M06-SX gives ZrSn2S3Se3 [P3m1, #156] (on the lattice of ZrPt2S3Se3) a theoretical band gap E_g of 0.83 eV.
PET-OMat-S (machine-learned potential) gives B19 TiPt (+4.5% uniaxial strain along [001]) a lowest zone-centre optic mode frequency (negative when imaginary) of 57.19 1/cm.
PET-OMAD-S (machine-learned potential) predicts that CaCu4P2 [R-3m, #166] (-0.5% biaxial strain in the (0001) plane) (remark: without LO-TO splitting) has a highest-frequency Γ mode without LO–TO splitting of 290 1/cm.
PBEsol predicts that Sn5GeSe6 [C2/m, #12] has an arithmetic mean of the Voigt and Reuss shear moduli of 32.91 GPa, an E_Hill of 82.69 GPa, a Poisson's ratio (Voigt–Reuss–Hill average) of 0.256, an aggregate compressional wave velocity V_P of 4.032 km/s, a polycrystalline shear wave velocity of 2.308 km/s and a θ_D from elastic constants of 259.2 K.
r²SCAN+D3(BJ) gives MgCu3 [I4/mmm] a cell volume per atom of 12.6 Å³/atom.
PET-OMat-S (machine-learned potential) gives CuZr2N [R3m, #160] an arithmetic mean of the Voigt and Reuss shear moduli of 47.47 GPa, an E_Hill of 127.0 GPa, an elastic tensor component C11 of 216.8 GPa, an elastic tensor component C12 of 96.14 GPa, an elastic tensor component C13 of 97.36 GPa and an elastic tensor component C33 of 170.8 GPa.
PBEsol predicts that ordered Ti0.5Zr0.5O2 [Pmc21, #26] has a θ_D from elastic constants of 336.0 K.
PBEsol gives InGa5Sb6 [P3m1, #156] a lowest zone-centre optic mode frequency (negative when imaginary) of 26.10 1/cm, an isotropic average of the lattice thermal conductivity tensor at 300 K of 11.06 W/mK, a basal-plane (⊥ c) lattice thermal conductivity at T = 300 K of 12.50 W/mK and a mean κ_lat of the monoisotopic crystal at T = 300 K of 11.22 W/mK.
PBEsol+DMFT gives Ti2Ag [I4/mmm, #139] (-1% uniaxial strain along [100]) a largest screened d-shell local moment in the paramagnetic phase of 0.101 Bohr magnetons, a largest instantaneous d-electron local moment of 1.680 Bohr magnetons and a quasiparticle mass enhancement factor m*/m_b of 1.180.
r2SCAN gives ordered In0.5Al0.5As0.25Sb0.75 [P-4m2, #115] a bulk elastic modulus of 53 GPa.
PET-OMat-S (machine-learned potential) gives Ga5N4P [Imm2] a frequency of the highest optical mode at Γ in the computed cell of 612.2 1/cm.
WC gives TiPdAs [P-62m, #189] a density of states within about 0.2 eV of the Fermi energy of 0.844 states/eV per atom, a spin polarisation of the electronic states near the Fermi level of 12.19 % and a max. atomic spin moment m_s of 0.275 Bohr magnetons.
PBEsol predicts that chalcopyrite ZnSiSb2 (+1% biaxial strain in the (100) plane) has a theoretical band gap E_g of 0.49 eV.
HSE06 gives NiC2N2SeS [Cm, #8] a max. atomic spin moment m_s of 1.549 Bohr magnetons.
PBEsol gives AuAlS2 [I4/mcm, #140] a lowest zone-centre optic mode frequency (negative when imaginary) of -224.5 1/cm.
r²SCAN+SOC predicts that KTlH2Br4 [I422, #97] has a theoretical minimum direct energy gap of 3.549 eV.
TASK gives LiSnAs [P63mc, #186] a theoretical band gap E_g of 0.00 eV.
r2SCAN gives ordered Mg0.5Cd0.25Zn0.25Se [Cm, #8] a theoretical band gap E_g of 2.16 eV.
r²SCAN+rVV10+SOC gives IrPdCuGa [F-43m, #216] a cell volume per atom of 13.3 Å³/atom.
PET-OMat-S (machine-learned potential) gives NbMoCN [R3m, #160] (remark: without LO-TO splitting) a highest-frequency Γ mode without LO–TO splitting of 680 1/cm.
DD-r²SCANH predicts that CsAcSe2 [P63/mmc, #194] (on the lattice of CsAcS2) has a theoretical band gap E_g of 3.88 eV.
rVV10 predicts that Br [Fmmm] (at 2 GPa) (remark: without LO-TO splitting) has a highest-frequency Γ mode without LO–TO splitting of 215 1/cm. In the lab, Br (Cmce) at ambient pressure shows a highest zone-centre phonon of 301 cm⁻¹ (Raman spectroscopy).
r2SCAN gives Zn4SeTe3 [P-4m2] a ΔH_f of -0.62 eV atom⁻¹.
HSE06+D3(BJ) predicts that Hf3TaS6TeSe [Cm] has a cell volume per atom of 21.6 Å³/atom.